DFT results

| Crystal | Space group | Case | Method | Remark | Result | expt. |
|---|---|---|---|---|---|---|
| B$_{4}$PAs$_{2}$Sb | Pmm2 | biaxial ε$_{∥}$ = -0.5%, (100) plane | PBEsol+D3(BJ) | - | ΔE vs. the undeformed cell 0.848 meV per atom; average in-plane stress (σ$_{xx}$ + σ$_{yy}$)/2 (tensile > 0) -1.836 GPa | - |
| Fr3CsBr4F4 | Amm2 | - | DFT (PBEsol) | - | volume 31.3 Å^3/atom | - |
| GeTe | Pnma | - | rVV10 | - | volume 29.1 Å^3/atom | GeTe (Fm-3m): volume 26.81 Å³/atom (diffraction) |
| Ti$_{3}$MnFe$_{2}$ | P4/mmm | - | DFT (PBEsol) | - | elastic stiffness coefficient c$_{13}$ 109.2 GPa; elastic stiffness coefficient c$_{33}$ 394.0 GPa; elastic stiffness coefficient c$_{44}$ 66.64 GPa; largest atomic spin magnetic moment 0.450 μB; Hill-averaged Poisson ratio 0.308; isotropic aggregate V$_{P}$ 6.838 km/s | - |
| Sr3Fe2PbO9 | P-3m1 | - | vdW-DF2 | doubtful: it includes the strain energy of another functional's geometry | ΔE$_{f}$ -2.22 eV/atom | - |
| Y$_{3}$Au$_{2}$In | P4/mmm | biaxial ε$_{∥}$ = -1%, (100) plane | HSE06 hybrid DFT | - | near-Fermi-level density of states (DOS, window half-width ≈ 0.2 eV) 0.464 states/eV per atom; ΔE vs. the undeformed cell 2.565 meV per atom; average in-plane stress (σ$_{xx}$ + σ$_{yy}$)/2 (tensile > 0) -1.557 GPa | - |
| Ti$_{3}$VC$_{3}$N | Amm2 | - | SevenNet-l3i5 (machine-learned potential) | - | incompressibility 258 GPa | - |
| NaLiTa$_{2}$S$_{4}$ | P$\bar{3}$m1 | - | RPA@r2SCAN | - | ΔE$_{f}$ -1.49 eV/atom | - |
| RbNaGe2H6 | Pm | - | DFT (PBEsol) | - | conduction-band effective mass 0.43 m0 | - |
| NbRhSn | F-43m | +1.5% uniaxial strain along [111] | evGW0@r2SCAN | - | theoretical bandgap energy 0.97 eV | - |
| Ni$_{6}$AgSb | P$\bar{6}$m2 | - | DFT-LDA | doubtful | volume 11.8 Å^3/atom | - |
| Ga5P4Sb | Cm | - | MACE-MPA-0 (machine-learned potential) | without LO-TO splitting | ω$_{max}$(Γ) 353 cm⁻¹ | - |
| NbRuIrCo | Pmmm | +0.8% biaxial strain in the (001) plane | MACE-MPA-0 (machine-learned potential) | - | ΔE vs. the undeformed cell 2.341 meV per atom; average in-plane stress (σ$_{xx}$ + σ$_{yy}$)/2 (tensile > 0) 3.264 GPa | - |
| hexagonal diamond Si | - | - | r2SCAN meta-GGA | - | theoretical lowest direct bandgap 1.383 eV | Si (phase not stated): smallest direct gap 3.4 eV (4 K) |
| MoNi$_{3}$ | Pmmm | - | BLYP | doubtful: it includes the strain energy of another functional's geometry | ΔE$_{f}$ 0.03 eV/atom | - |
| Sr$_{2}$NbO$_{4}$ | I4/mmm | uniaxial strain ε = +1% along [110] | r2SCAN meta-GGA | without LO-TO splitting | ω$_{max}$(Γ) 619 cm⁻¹ | - |
| CoV | Pm$\bar{3}$m | - | HSE06 hybrid DFT | - | volume 12.3 Å^3/atom | - |
| NiPdZn$_{2}$As$_{2}$ | P$\bar{4}$m2 | uniaxial strain ε = +0.75% along [100] | DFT (PBEsol) | - | volume 15.9 Å^3/atom | - |
| NaAg2AlCl6 | R3 | - | PET-OMat-S (machine-learned potential) | without LO-TO splitting | ω$_{max}$(Γ) 316 cm⁻¹ | - |
| Zr$_{4}$AsP$_{3}$Te$_{2}$Se$_{2}$ | P1 | - | MACE-MPA-0 (machine-learned potential) | - | aggregate shear-wave velocity V$_{S}$ 2.733 km/s; Debye temperature from elastic wave velocities 326.9 K | - |
| CdTlSbTe | R3m | - | MN15-L | - | near-Fermi-level density of states (DOS, window half-width ≈ 0.2 eV) 0.037 states/eV per atom | - |
| HfZrNb2Si2 | I4mm | - | PET-MAD-S 1.6 (machine-learned potential) | - | lowest zone-center optical phonon frequency (negative if imaginary) 108.7 cm⁻¹ | - |
| HfTaNb | P3m1 | - | r2SCAN meta-GGA | - | bulk resistivity at room temperature 62.3 uOhm cm | - |
| Hf$_{2}$AlSi$_{2}$ | Immm | - | PET-MAD-S 1.6 (machine-learned potential) | - | ΔE$_{f}$ -0.69 eV/atom | - |